Computed values

Q: What does r2SCAN+SOC give for Ca2MgPbGe2 [I-4] (remark: doubtful: it includes the strain energy of another functional's geometry)?
A: The enthalpy of formation is -0.34 eV per atom.

Task: estimate the DFT-PBEsol result for Fe₉CoPd₂ [P4/mmm] (+1.5% (001) biaxial strain).
Answer: net spin moment 2.21 μB per atom

Task: estimate the DFT (LDA) result for ordered Mo₃Al₀.₅Ga₀.₅ [Pm3̄].
Answer: enthalpy of formation -0.24 eV per atom

As measured, unstrained Cs2O (R-3m) has a volume of 33.10 Å³/atom (diffraction).
Q: What does PET-MAD-S 1.6 (machine-learned potential) give for anti-CdCl2-type Cs₂O (-1.2% (0001) biaxial strain) (remark: doubtful: it relaxed to a cell whose proportions differ from the given one's by over 8%)?
A: The V/N is 32.7 Å3/atom.

Task: estimate the DFT-PBE result for HAlO2 [Pnnm].
Answer: energy per atom referenced to the Pa3̄ structure -138.6 meV/atom

Q: What does DFT-r2SCAN give for Mn₂Rh₂SbBi₃ [Pm]?
A: The net spin moment is 0.00 μB per atom.

Task: estimate the r2SCAN+D3(BJ) result for Bi₂Sb₂S₃Te₃ [R3m] (remark: doubtful: it includes the strain energy of another functional's geometry).
Answer: enthalpy of formation -0.31 eV per atom

Task: estimate the DFT-PBEsol result for ordered In₀.₅Al₁.₅O₃ [R3] (+1% (0001) biaxial strain).
Answer: min. optical phonon freq. at Γ (imag. as negative) 172.7 cm^-1, ⟨ε_∞⟩ 3.738, n_avg (long-wavelength limit, mean over directions) 1.933 and optical anisotropy Δn (n_e − n_o) -0.035

Task: estimate the DFT-PBEsol result for Y₆InGaC₂ [Fm3̄m].
Answer: longitudinal sound velocity v_l (polycrystalline) 5.638 km/s, v_t (polycrystal) 3.512 km/s and Debye temperature from elastic constants 407.4 K

Q: What does PET-OMat-S (machine-learned potential) give for Si3C5 [P-43m]?
A: The enthalpy of formation is 0.15 eV per atom.

Task: estimate the SevenNet-l3i5 (machine-learned potential) result for CoPd3Ni2 [C2/m].
Answer: V/N 13.5 Å3/atom

Task: estimate the DFT-PBE result for GeSi₂O₆ [C2] (+0.75% [001] uniaxial strain).
Answer: V/N 13.7 Å3/atom

Q: What does DFT-PBE give for ordered WGe₀.₅Si₁.₅ [C2/m] (+0.5% [100] uniaxial strain)?
A: The average DOS within approximately ±0.4 eV of the Fermi level is 0.160 states/eV per atom.

Task: estimate the optB88-vdW result for KScTi₂O₆ [P4/mmm] (remark: doubtful: it includes the strain energy of another functional's geometry).
Answer: enthalpy of formation -3.12 eV per atom

Q: What does DFT-PBEsol give for La₂IrSn₄ [Amm2] (+3% (010) biaxial strain)?
A: The cell parameter a is 4.696 Å, the length of lattice vector b is 4.474 Å, the cell parameter along the c axis is 17.95 Å, the mass density is 8.320 g/cm^3, the mean nearest-neighbour (NN) spacing is 2.878 Å and the shortest Sn nearest-neighbour distance is 2.579 Å.

Task: estimate the DFT-PBE result for HfMoSi2C4 [P3m1] (remark: doubtful).
Answer: average DOS within approximately ±0.2 eV of the Fermi level 0.258 states/eV per atom

Measurements on unstrained Na2O (Fm-3m) find a volume of 14.25 Å³/atom (diffraction).
Task: estimate the DFT (LDA) result for Na₂O [Fm3̄m] (-2.4% [111] uniaxial strain).
Answer: V/N 13.0 Å3/atom

Q: What does GFN1-xTB (tight binding) give for Ga₅AlN₆ [P3m1]?
A: The V/N is 12.9 Å3/atom.

Task: estimate the rVV10 result for 1T-ZrTe2 [P-3m1].
Answer: V/N 31.3 Å3/atom

Q: What does PET-MAD-S 1.6 (machine-learned potential) give for In2GaN3 [P3m1]?
A: The G_VRH is 64.06 GPa, the Young's modulus (Voigt–Reuss–Hill average) is 168.2 GPa, the C11 is 249.5 GPa, the C12 is 102.0 GPa, the C13 is 85.03 GPa and the C33 is 304.3 GPa.

Q: What does MACE-MPA-0+D3(BJ) (machine-learned potential) give for Zn₃InGaO₆ [R3m] (+1.2% (0001) biaxial strain)?
A: The V/N is 12.2 Å3/atom.

Task: estimate the DFT (LDA) result for SrCaAl₂O₆ [P4/mmm].
Answer: average DOS within approximately ±0.2 eV of the Fermi level 0.639 states/eV per atom

Q: What does DFT-PBEsol give for ScInN2 [Pmm2] (+0.75% biaxial strain in the (001) plane)?
A: The maximum first-shell N–neighbour separation r_max is 2.337 Å and the strain perpendicular to the (001) plane is -0.438 %.

Task: estimate the PBE+D3(BJ) result for ordered MoSe₁.₅Te₀.₅ [Pmm2] (-2.25% biaxial strain in (010), no Poisson relaxation).
Answer: mean nearest-neighbour (NN) spacing 2.545 Å, shortest Se nearest-neighbour distance 2.512 Å and maximum first-shell Se–neighbour separation r_max 2.526 Å